With rVV10, we obtain for Br4HfN4Ti3 (Pm) a direction-averaged hole mass m_h (harmonic mean) of 0.975 m_e, an isotropic shear modulus μ (Hill approximation) of 22.27 GPa, a Young's modulus E in the Hill approximation of 58.94 GPa, a Γ-point frequency of the computational cell's topmost phonon branch of 684.3 cm⁻¹, a formation energy referenced to the R-3m phases of TiNBr and HfNBr of 12.18 meV per atom and a VRH Poisson's ratio of 0.323.
With SevenNet-l3i5 (machine-learned potential), we obtain for N3OS2Sc6 (C2/m) a lowest ω_opt(Γ) (< 0 if imaginary) of 109.8 cm⁻¹.
With PET-OMAD-S (machine-learned potential), we obtain for Ba4BrSbSe2 (I4/mmm) a volume per atom of 37.7 A^3/atom.
Calculations on CuHfMnRh (F-43m) with r2SCAN meta-GGA yield an electronic DOS in a window of about ±0.2 eV centered on the Fermi energy of 0.635 states/eV per atom, an avg. Fermi velocity v_F of 4.747 10⁵ m/s, a near-E_F spin polarization of -2.07 % and a largest local spin magnetic moment μ_spin of 4.149 μ_B.
Calculations on hexagonal B2Hf (+3% uniaxial deformation along [11-20]) with rev-vdW-DF2 yield an electronic DOS in a window of about ±0.2 eV centered on the Fermi energy of 0.100 states/eV per atom, an elastic strain energy of 14.92 meV per atom and a σ (uniaxial, tension positive) of 15.62 GPa.
Calculations on Mg2Pb5Se2Te5 (R3m) with mBEEF (remark: doubtful: it includes the strain energy of another functional's geometry) yield an enthalpy of formation of -0.53 eV per atom.
With HSE06 hybrid DFT, we obtain for Hf2N (I4_1/amd) a calculated E_g of 0.00 eV.
Calculations on PdSn (Pnma) with PET-MAD-S 1.6 (machine-learned potential) (remark: without LO-TO splitting) yield a highest phonon wavenumber at q = 0 (without LO–TO splitting) of 180 cm⁻¹.
With OFR2, we obtain for Cd3Mg2S3Se2 (R3m) ((0001) in-plane biaxial strain of +1.5%) a volume per atom of 25.5 A^3/atom.
With DFT (PBEsol), we obtain for PdSe2 (Pa-3) (at p = 4 GPa) an incompressibility of 117 GPa.
Calculations on AsTaY (I4/mmm) ((001) in-plane biaxial strain of +0.75%) with r2SCAN meta-GGA (remark: without LO-TO splitting) yield a highest phonon wavenumber at q = 0 (without LO–TO splitting) of 216 cm⁻¹.
With r2SCAN meta-GGA, we obtain for wurtzite InN (P6_3mc) ((10-10) in-plane biaxial strain of -4.5%) a volume per atom of 14.9 A^3/atom. In the lab, unstrained InN (P63mc) shows a volume of 15.39 Å³/atom (diffraction).
With r2SCAN+SOC, we obtain for As5B3GaIn (Cm) (remark: doubtful: it includes the strain energy of another functional's geometry) a formation energy referenced to the Cm phases of GaB4As5 and GaIn4As5 of 123.6 meV per atom.
Calculations on HfSnO4 (P21/m) with r2SCAN meta-GGA yield an incompressibility of 166 GPa.
With r2SCAN+rVV10, we obtain for BaVNiSb2 (I-4m2) a magnetization M of 0.28 μB/atom.
Calculations on Y2ScInN4 (Cmmm) (-2.4% biaxial strain in the (001) plane) with PET-OMat-S (machine-learned potential) yield a volume per atom of 13.1 A^3/atom.
With r2SCAN+SOC, we obtain for CsI6In2Y (R3) a volume per atom of 49.7 A^3/atom.
With DD-r2SCANH, we obtain for BiHMgSr (P4/nmm) a calculated E_g of 1.28 eV.
Calculations on S4Se2Sn3 (C2/m) (-4.5% uniaxial deformation along [010]) with r2SCAN+D3(BJ) yield a unit-cell parameter a of 14.06 Å, a unit cell dimension b of 3.549 Å, a unit-cell parameter c of 8.877 Å, a D_calc of 4.999 g/cm³, a mean nearest-neighbor separation of 2.577 Å and a minimum distance from Se to its nearest neighbors of 2.645 Å.
With r2SCAN meta-GGA, we obtain for O4ScV (P2/c) (-0.8% uniaxial deformation along [010]) a lowest ω_opt(Γ) (< 0 if imaginary) of 84.45 cm⁻¹, a relative permittivity ε_r (electronic contribution, averaged over directions) of 6.045 and a directionally averaged long-wavelength refractive index of 2.459.
With MACE-MPA-0 (machine-learned potential), we obtain for Ag3Na3Sb2 (R-3m) an incompressibility of 29 GPa.
With DFT-LDA, we obtain for rhombohedral BaO3Ti (R3m) a lowest ω_opt(Γ) (< 0 if imaginary) of 159.8 cm⁻¹.
With CHGNet 0.3.0+D3(BJ) (machine-learned potential), we obtain for AlCNSi (P3m1) ((0001) in-plane biaxial strain of -1.2%) an elastic strain energy of 2.543 meV per atom and a direction-averaged in-plane stress σ_ip (positive for tension) of -3.556 GPa.
With optB88-vdW, we obtain for GeRu2 (P-62m) an electronic DOS in a window of about ±0.2 eV centered on the Fermi energy of 0.884 states/eV per atom.
With PET-OMat-S (machine-learned potential), we obtain for AlN2VZr2 (Imm2) (remark: without LO-TO splitting) a highest phonon wavenumber at q = 0 (without LO–TO splitting) of 660 cm⁻¹.
With vdW-DF-C09, we obtain for LaRu2BGe2 (P4/mmm) (remark: doubtful: the average over energy may be far from the value at the Fermi level itself, and can even change the other way) an electronic DOS in a window of about ±0.2 eV centered on the Fermi energy of 0.489 states/eV per atom.
With HSE06 hybrid DFT, we obtain for SrCdBiF (P4/nmm) (+1% uniaxial strain along [110]) a lowest ω_opt(Γ) (< 0 if imaginary) of 46.77 cm⁻¹.
With r2SCAN meta-GGA, we obtain for AlN2RuZr4 (P-6m2) a phonon-limited basal-plane resistivity at room temperature of 49.66 μΩ cm, a phonon contribution to the c-axis resistivity at room temperature of 75.95 μΩ cm, an electron-phonon interaction constant lambda of 0.543 and an electron mean free path λ (300 K) of 3.708 nm.
Calculations on C4SiTa2V (P3m1) (with the lattice vectors of Ta2NbSiC4) with DFT (PBEsol) yield an electronic DOS in a window of about ±0.2 eV centered on the Fermi energy of 0.567 states/eV per atom.
With PBEsol+U, we obtain for MgZnS2 (P3m1) (+1% uniaxial strain along [1-100]) a volume per atom of 20.7 A^3/atom.
Calculations on Ga5PAs4 (Imm2) with DFT-LDA yield a calculated direct band gap of 0.468 eV. Experiment gives GaP0.2As0.8 (alloy, F-43m) a band gap of 1.67 eV (polycrystal, 1e+17 carriers per cm³, 300 K, direct, electroreflectance).
With r2SCAN meta-GGA, we obtain for H4Lu2Te (R-3m) (remark: without LO-TO splitting) a highest phonon wavenumber at q = 0 (without LO–TO splitting) of 1210 cm⁻¹.